Simulation summary

| crystal | space group | functional | remark | result | measured |
|---|---|---|---|---|---|
| wurtzite AgBr | P63mc | DFT (r2SCAN) | without LO-TO splitting | top optical phonon 138 cm⁻¹ | AgBr (Fm-3m): highest zone-centre phonon 79 cm⁻¹ (290 K, far-infrared reflection) |
| Ca$_3$(BO$_3$)$_2$ | Pnnm, No. 58 | DFT (r2SCAN) | - | mean linear thermal expansion at 300 K in the full quasi-harmonic approximation by r2SCAN 8.7 10⁻⁶/K; share of the positive part of the expansion at 300 K that modes with a negative Grüneisen parameter cancel, by r2SCAN 6 %; mismatch between 17 × 10⁻⁶/K and the mean linear thermal expansion at 300 K by r2SCAN 8.6 10⁻⁶/K | - |
| TmCoH$_3$ | Cmcm, No. 63 | DFT (r2SCAN) | 4f moments left out | largest atomic moment 1.01 μB; magnetisation 0.00 T; lead of parallel spins over the best other order -115 meV per magnetic atom | - |
| LiInSi | P6$_3$mc, No. 186 | r2SCAN+rVV10 | - | theoretical band gap 0.30 eV | - |
| zinc blende AlP | F$\bar{4}$3m, No. 216 | DFT (r2SCAN) | - | density 2.34 g/cm³; energy above competing phases -587 meV/atom; cohesive energy 4.23 eV/atom | density 2.4 g/cm³ (cubic, 300 K), cohesive energy 4.21 eV per atom (atomisation enthalpy) |
| NaCaSnBrCl$_4$ | P2$_1$/c, No. 14 | r2SCAN+rVV10 | - | density 3.17 g/cm³; energy above competing phases 43 meV/atom; cohesive energy 3.63 eV/atom | - |
| DyHf4Hg5 | Cmmm | Meep, on r2SCAN | - | contrast of the mask's dense lines 94.4 %; mask's difference in best focus between two pitches 10.6 nm | - |
| BeGe$_4$O$_9$ | P6$_3$, No. 173 | hybrid DFT (HSE06) | - | net moment 0.00 μB per atom | - |